DFT results

GGA-PBE run on Cu3In2AlO6 [P-3m1], +1% biaxial strain in the (10-10) plane (remark: doubtful: the gap is so narrow that the bands may be inverted) finished: average electron effective mass = 0.55 mₑ
GGA-PBEsol run on 10H-zinc sulphide, initial structure: P63mc finished: formation energy per atom = -0.8 eV per atom; vs observed: ZnS (phase not stated): formation enthalpy -48.5 kcal/mol, or -1.05 eV/atom (298 K)
PBE+D3(BJ) run on InGa₇Te₃Se₅ [P3m1, #156], under +2.25% shear between [11-20] and [0001] finished: average nearest-neighbor distance = 2.530 Å, min. In–1NN distance = 2.618 Å, longest In–neighbour distance in the first coordination sphere = 2.636 Å
GGA-PBEsol run on YAgGe [P-62m, #189], -3% strain along the [11-20] axis, no transverse cell relaxation finished: elastic strain energy = 9.750 meV atom⁻¹, σ (uniaxial, tension positive) = -5.320 GPa
GGA-PBE run on ordered PtGe₀.₅Si₀.₅ [P2₁/m, #11], under +1.12% shear between [010] and [001] finished: DOS near EF (about ±0.2 eV) = 0.265 states/eV per atom, elastic strain energy = 0.465 meV atom⁻¹, stress in shear = 0.814 GPa
GGA-PBEsol run on Ti3Nb3Al2C4 [P-3m1], -1% biaxial strain in the (0001) plane finished: DOS near EF (about ±0.4 eV) = 0.301 states/eV per atom, elastic strain energy = 3.561 meV atom⁻¹, avg. in-plane stress (+ = tension) = -4.292 GPa
MACE-MPA-0 (machine-learned potential) run on L12 LuAl₃ finished: minimum optical phonon frequency ω_min at the Γ point (imaginary modes negative) = 168.5 cm-1
GGA-PBEsol run on Pb2HfTiO6 [Fm-3m], +2.4% uniaxial strain along [110] (remark: doubtful) finished: directionally averaged hole effective mass (harmonic mean) = 0.440 mₑ
GFN1-xTB (tight binding) run on W4S3Se5 [Pm] (remark: doubtful) finished: average electron effective mass = 0.66 mₑ
GGA-PBEsol run on zinc-blende cadmium telluride [F-43m, #216], +1.2% [001] uniaxial strain finished: calculated smallest direct gap = 0.647 eV; vs observed: unstrained CdTe (F-43m): band gap 1.44 eV
r²SCAN run on Ga₃V₃N₈ [P-6, #174], +1.6% [11-20] uniaxial strain finished: calculated E_gap = 0.2 eV
LDA run on MnFeNi₆ [P4/mmm, #123] finished: DOS near EF (about ±0.4 eV) = 1.042 states/eV per atom, electron spin polarization in an energy window around EF = -9.28 %, largest local spin magnetic moment μ_spin = 2.812 Bohr magnetons
GGA-PBEsol run on IrTe₂ (iridium ditelluride) [Pnnm, #58] finished: formation energy per atom = -0.2 eV per atom
GGA-PBEsol run on hcp Cd [P63/mmc] finished: atomic volume = 21 Å³ per atom; vs observed: volume 21.59 Å³/atom (diffraction)
rev-vdW-DF2 run on GeBi₃SbTe₇ [P3m1, #156] finished: atomic volume = 33 Å³ per atom
GGA-PBE run on wurtzite mercuric sulfide (remark: doubtful) finished: C44 = 12.73 GPa, Poisson's ratio (Voigt–Reuss–Hill average) = 0.365, polycrystalline longitudinal elastic wave velocity vl = 3.124 km/s, transverse sound velocity vt of the polycrystalline aggregate = 1.440 km/s, Debye temperature from elastic wave velocities = 161.1 K; vs observed: HgS (cinnabar, P3121): longitudinal speed of sound 2.4 km/s, transverse speed of sound 1.27 km/s; HgS (phase not stated): Debye temperature 152 K (calorimetric, extrapolated to 0 K)
GGA-PBE run on ScInAl2N4 [I-4] (remark: doubtful: it includes the strain energy of another functional's geometry) finished: formation energy per atom = -1.1 eV per atom
r²SCAN run on Co2PdFe [P21/m] finished: DOS near EF (about ±0.2 eV) = 0.810 states/eV per atom, electron spin polarization in an energy window around EF = -68.55 %, largest local spin magnetic moment μ_spin = 2.935 Bohr magnetons
SevenNet-0 (machine-learned potential) run on Ta₂WRu₉ [P4/mmm, #123] finished: bulk modulus = 283 GPa
MACE-MPA-0 (machine-learned potential) run on HfVN₂ [P4/mmm, #123] (remark: without LO-TO splitting) finished: highest Γ-point phonon frequency = 464 cm-1
PET-OMAD-S (machine-learned potential) run on LiMgN [Pnma] (remark: without LO-TO splitting) finished: highest Γ-point phonon frequency = 608 cm-1
r²SCAN+D3(BJ) run on 3R-tantalum diselenide finished: atomic volume = 22 Å³ per atom; vs observed: TaSe2 (P63/mmc): volume 21.58 Å³/atom (diffraction)
WC run on InGaSSe, ultrathin sheet finished: calculated smallest direct gap = 1.271 eV
PET-MAD-S 1.6 (machine-learned potential) run on InGaPAs [P-4m2, #115], under biaxial strain of +0.75% in the (001) plane (remark: without LO-TO splitting) finished: highest Γ-point phonon frequency = 337 cm-1